Simulation summary

crystal; symmetry; system; experiment; functional; remark; result
Sc4RuIr; I422; at 4 GPa; -; PET-OMat-S (machine-learned potential); -; volume 19.4 Å³ per atom
B1 C3 Ru2; Fmm2; -; -; HSE06; -; bulk modulus 282 GPa
Co1 Ni4 Pd1 Pt2 Si4; Amm2; -; -; PET-OMat-S (machine-learned potential); -; volume 12.5 Å³ per atom
GeSi7; R-3m; +0.8% biaxial strain in the (0001) plane; -; r2SCAN; -; volume 21.8 Å³ per atom
UReB3; P63/mmc; +1.2% biaxial strain in the (0001) plane; unstrained UReB3 (P63/mmc): volume = 11.40 Å³/atom (diffraction); r2SCAN; -; volume 11.5 Å³ per atom
ordered TiIn0.8Al0.2; P4/mmm; -; -; LDA; -; computed band gap 0.00 eV
ordered Sc0.75Al0.25N; P2/m; -; -; PBEsol; -; energy relative to the P21/m order 21.71 meV/atom
Al1 C2 Ta5; P-6m2; -; -; r2SCAN; -; "density 13.47 g/cm³; mean distance to the nearest neighbour 2.368 Å; lattice constant a 3.069 Å; lattice constant c 14.45 Å; mean distance from the Ta site to its first shell of neighbours 2.616 Å"
Cr1 O6 Pb1 Sn1 Sr1; F-43m; cell parameters taken from BaSrCrSnO6; -; r2SCAN; -; magnetic moment 0.20 μB per atom
ilmenite-type CaSnO3; -; under +2.25% shear between [1-100] and [11-20]; -; M08-SO; -; "computed smallest direct gap 7.642 eV; median energy of the optical transitions 13.72 eV"
Mo1 Ta2 W4; R-3m; -; -; PET-OMat-S (machine-learned potential); -; lowest optical phonon at the zone centre (negative if imaginary) 128.2 cm⁻¹
Cr1 Cs4 Se4; I-42m; -; -; MS2; doubtful: it includes the strain energy of another functional's geometry; formation energy -1.07 eV per atom